DFT results

- stannite-type Cu₂ZnSnS₄: r2SCAN B0 77 GPa [experimental value: Cu2ZnSnS4 (ordered kesterite, I-4): bulk modulus = 74 GPa (300 K, high-pressure powder XRD)]
- orthorhombic Na₂UTeO₇ (Imma, no. 74): r2SCAN net magnetization 0.00 Bohr magnetons per atom
- tetragonal LaCuAl₆ (P4/mmm, no. 123), (1 0 2) surface plane: r2SCAN surface energy per unit area 0.98 J/m^2
- monoclinic GaVO₄ (C2/m, no. 12): r²SCAN+U heat of formation -2.24 eV per atom
- monoclinic LaMoO₄ (P2₁/c, no. 14), temperature: 300: r2SCAN c-axis lattice thermal conductivity at room temperature from the Boltzmann transport equation with r2SCAN 3.55 W m⁻¹ K⁻¹
- tetragonal SrZn₂BeO₄ (I4̄2m, no. 121): r2SCAN electronic dielectric permittivity εel (r2SCAN meta-GGA) 3.98
- orthorhombic Fe₇Ni₅ (Cmmm, no. 65): r2SCAN Ep,mid/Ep,max of the three principal plasma energies 0.98, α_sol (flat surface) 33 %, T_vis (daylight, 10 nm thick film) 20 %, plasmonic figure of merit −ε′/ε″ at 633 nm 0.24, optical reflectance for 633 nm light 61 %, polarization-dependent reflectance difference (633 nm) 2 points
- orthorhombic Sc₂CuSe (Pnma, no. 62): r2SCAN (remark: the magnetic order is undecided) net magnetization 0.08 Bohr magnetons per atom
- ilmenite CdTiO₃ (R3̄, no. 148): r²SCANh (remark: without LO-TO splitting) highest-frequency Γ mode without LO–TO splitting 708 cm-1 [experimental value: highest zone-centre phonon = 694 cm⁻¹ (powder, Raman spectroscopy)]
- monoclinic BiBO₃ (P2₁/c, no. 14): HSE06 calculated minimum direct band gap 4.43 eV
- trigonal Mg₂ZnAs₂ (P3m1, no. 156): r2SCAN κL along a at room temperature (BTE, r2SCAN) 2.07 W m⁻¹ K⁻¹, lattice contribution to the thermal conductivity along b at room temperature (Boltzmann transport, r2SCAN meta-GGA) 2.07 W m⁻¹ K⁻¹, c-axis lattice thermal conductivity at room temperature from the Boltzmann transport equation with r2SCAN 1.20 W m⁻¹ K⁻¹, phonon mean free path at 50% cumulative lattice thermal conductivity at room temperature (BTE, r2SCAN) 8.7 nm, κL (avg., isotopically pure, 300 K, r2SCAN-BTE) 1.80 W m⁻¹ K⁻¹, relative weight of four-phonon processes in the scattering of heat-conducting phonons at room temperature (r2SCAN Boltzmann transport) 12.1 %
- Ba2Ag2Sn (Immm): r2SCAN net magnetization 0.00 Bohr magnetons per atom